First-principles data

Q: What does PBE0 give for InSb2S4Cl in C2/m (on the r2SCAN+rVV10 structure)?
A: The calculated smallest direct gap is 2.86 eV.
Measurements on InSb2S4Cl (C2/m) find a band gap of 1.8 eV (UV-vis diffuse reflectance).

Q: What does an optimally tuned hybrid with spin-orbit coupling give for yellow-phase SnCsI₃ in Pnma (on the r2SCAN+rVV10 structure)?
A: The calculated smallest direct gap is 3.39 eV.

Q: What does HSE06, corrected for spin-orbit coupling give for Nb₂CuTl₃Se₁₂ in P2₁/c (remark: it relaxed far from the starting structure)?
A: The calculated smallest direct gap is 1.74 eV.

Task: estimate the r2SCAN0 result for pyrite-type PtAs₂.
Answer: calculated smallest direct gap 2.25 eV

Q: What does rev-vdW-DF2 give for LiBH₄ in Pnma?
A: The calculated smallest direct gap is 6.92 eV.

Q: What does revPBE give for CuLaOSe in P4/nmm?
A: The calculated smallest direct gap is 1.45 eV.
In experiments on CuLaOSe (P4/nmm), the band gap is 2.82 eV.

Task: estimate the HSE06+D3 result for Fe₅Tb₃O₁₂ in Ia-3d (remark: 4f levels left out).
Answer: calculated smallest direct gap 3.28 eV

Q: What does GGA-PBE give for Ba2BiInSe5 in Cmc21?
A: The calculated smallest direct gap is 1.23 eV.

Q: What does r²SCAN give for α-Fe2O3 in R-3c?
A: The calculated smallest direct gap is 1.53 eV.
In the lab, it shows a smallest direct gap of 2.58 eV (corundum, photoelectrochemical spectral response).

Q: What does PBE+D3 give for SrCrO4 in P21/c?
A: The calculated smallest direct gap is 2.79 eV.

Task: estimate the revPBE+D3 result for AsI₃ in R-3 (remark: it relaxed far from the starting structure).
Answer: calculated smallest direct gap 1.98 eV

Q: What does PBE+D3 give for orthorhombic GeS in Pnma (remark: D3 may have made this false)?
A: The calculated smallest direct gap is 1.27 eV.
In the lab, it shows a smallest direct gap of 1.59 eV (single crystal, 295 K, photoreflectance).